Cd<sub>6</sub>ZnSe<sub>3</sub>Te<sub>4</sub> (No. 160) / HSEsol / average volume per atom: 30.4 Å^3/atom
ZrSnS4 (P3m1), 1 + 1 superlattice / PET-OMat-S+D3(BJ) (machine-learned potential) / average volume per atom: 22.4 Å^3/atom
InAl<sub>3</sub>Sb<sub>3</sub>As (No. 160) / GGA-PBEsol / average volume per atom: 28.8 Å^3/atom
K<sub>4</sub>Na<sub>2</sub>AsP (No. 187) / r²SCAN / average volume per atom: 31.3 Å^3/atom
ZrMoRu (No. 107) / PET-OMat-S (machine-learned potential) / average volume per atom: 17.1 Å^3/atom
HfTiSi<sub>4</sub> (No. 12) / GGA-PBEsol / average volume per atom: 14.8 Å^3/atom
Nb<sub>2</sub>AuC (No. 166), +0.5% biaxial strain in the (10-10) plane / HSE / average volume per atom: 14.9 Å^3/atom
Mg<sub>5</sub>Ti<sub>3</sub> (No. 139) / GGA-PBEsol / average volume per atom: 19.3 Å^3/atom
BaPdInSi2 (I4mm) / rev-vdW-DF2 / average volume per atom: 22.4 Å^3/atom
SnHg<sub>2</sub>ZnTe<sub>4</sub> (No. 25) / GGA-PBEsol / average volume per atom: 34.8 Å^3/atom
CaAg2Sn3 (P6/mmm) / GGA-PBEsol / average volume per atom: 25.2 Å^3/atom
GaSbSe4 (P-42c) / LDA (remark: doubtful: it relaxed to a cell whose proportions differ from the given one's by over 8%) / average volume per atom: 30.1 Å^3/atom
Co<sub>4</sub>Ga<sub>3</sub>Ge (No. 123), -0.5% uniaxial strain along [110] / GGA-PBEsol / average volume per atom: 11.6 Å^3/atom
GaAl2P2As (P3m1) / LDA / average volume per atom: 20.8 Å^3/atom
fcc Au, +2% uniaxial strain along [110] / WC / average volume per atom: 17.2 Å^3/atom [experimental value: unstrained Au (Fm-3m): volume = 16.96 Å³/atom (diffraction)]
Cu8Ag (I4/mmm) / optPBE-vdW / average volume per atom: 12.8 Å^3/atom